First-principles data

hexagonal Sc7P3 (P6_3mc); r²SCAN+rVV10, for the best-conducting or the mean polarisation (remark: above a zero of ε1 at 0.18 eV that is too damped to count); Epl of the lowest plasmon mode (best-conducting or average polarization): 16.30 eV
Ca2In2Se5 (P-3m1); HSE06; calculated E_gap: 1.02 eV
tetragonal Mg6Ag5Tl (P4/mmm), spin-orbit: if heavy; the Boltzmann equation for a metal (on r²SCAN's electron-phonon coupling, with PBEsol's spin-orbit correction); r2SCAN electron-phonon resistivity at 300 K, SOC-corrected where applicable: 8.12 micro-ohm cm; phonon-limited resistivity at 300 K along the most conductive direction (r2SCAN, with any spin-orbit correction): 7.44 micro-ohm cm; resistivity anisotropy ρ_max/ρ_min (r2SCAN, with any spin-orbit correction): 1.33; electron MFP at 300 K (r²SCAN, incl. SOC correction if any): 15.2 nm; τ_Drude(300 K): 12.3 fs; ρ(300 K) for 8 nm × 8 nm wire (r2SCAN, SOC-corrected where applicable): 16.2 micro-ohm cm
CrTiTaO6 (P42nm); r2SCAN; bulk modulus K: 234 GPa
tetragonal Hf2Zn (I4/mmm); r²SCAN+rVV10, from the optical spectrum; intraband plasma energy ħω_p: 4.33 eV
monoclinic SrSn(PO4)2 (C2/c); r2SCAN; atomic volume: 13.4 A^3/atom [measured: volume = 13.23 Å³/atom (293 K, diffraction)]
triclinic Y4Al4O11 (P1); AMSET without the carriers' screening of phonons (r²SCAN's bands fitted to HSE06's, with spin-orbit coupling); fraction of electron scattering due to polar phonons in the pure crystal at 900 K: 98 %; n-type power factor anisotropy at 900 K (AMSET, best-axis peak over worst-axis value at the same doping): 1.8; maximum n-type power factor along the best axis at 900 K (AMSET): 1.9 μW/(cm K²); electrical conductivity σ calculated with AMSET for 10¹⁹ cm⁻³ electron doping at 900 K: 1 S/cm; electron mobility at n = 10¹⁹ cm⁻³ and 900 K (AMSET): 1 cm²/(V s)
Mo (Im-3m), (211) surface; r2SCAN; work function Φ: 4.09 eV [measured: work function = 4.6 eV (bcc, single crystal, (211) face, clean surface, relative to the tip's average work function, probe-hole field emission microscopy)]